{"compound": "PbC6Cl2", "space_group": "R-3m", "method": "r2SCAN+rVV10", "average volume per atom [Å^3/atom]": 16.8}
{"compound": "CaMg3SiN4", "space_group": "I4_1/a", "method": "DFT (r2SCAN)", "average volume per atom [Å^3/atom]": 12.1, "experiment": "volume = 12.18 Å³/atom (293 K, diffraction)"}